Computed values

compound, space group, system, method, calculated band-gap energy [eV], expt.
Sc2Se3, P21/m, -, PBEsol, 0.77, Sc2Se3 (Fddd): band gap 2.13 eV
trigonal TaSi2C3, "P3m1, trigonal", uniaxial strain ∥ [0001]: +1%, N12, 0.00, -
monoclinic Rb3BAs2, "C2/c, monoclinic", strained +5.4% in shear between [001] and [010], B3PW91, 2.49, -
monoclinic CsC2O2, "C2/m, monoclinic", -, HSE06, 4.22, -
rhombohedral Ga3B2P3Sb2, "R3m, rhombohedral", (0001) in-plane biaxial strain of +1%, SCAN+rVV10, 0.00, -
MgPtPdSn, Pmmm, -, HSE06, 0.00, -
Li2PtO3, C2/m, -, QSGW, 4.66, band gap 2.3 eV (UV-visible reflectance)
monoclinic Rb4HClBr2, "P2/m, monoclinic", uniaxial strain ∥ [001]: -2%, DD-r2SCANH, 6.46, -
tetragonal DyPtSi3, "I4mm, tetragonal", -, HSE12s, 0.00, -
tetragonal PbAg2Se2, "I4/mmm, tetragonal", -, HSE06, 0.77, -
stannite Cu2HgGeS4, -, uniaxial strain ∥ [110]: -1.5%, HSE06, 1.23, "unstrained Cu2HgGeS4 (high-temperature orthorhombic, Pmn21): band gap 1.6 eV"
Li2Pd3O4, Immm, -, MS1, 0.58, -
tetragonal RbAg3Mg4Sb4, "I4mm, tetragonal", -, PBEsol, 0.00, -
In5PAs4, I-4m2, -, r2SCAN+D3(BJ), 0.33, -
η-AuSn4, "Ccce, orthorhombic", uniaxial strain ∥ [100]: +0.8%, r2SCAN+SOC, 0.00, -
monoclinic ScAl3N4, "Pm, monoclinic", "under biaxial strain of +3% in the (100) plane, other dimensions fixed", DD-RSH-CAM, 4.84, -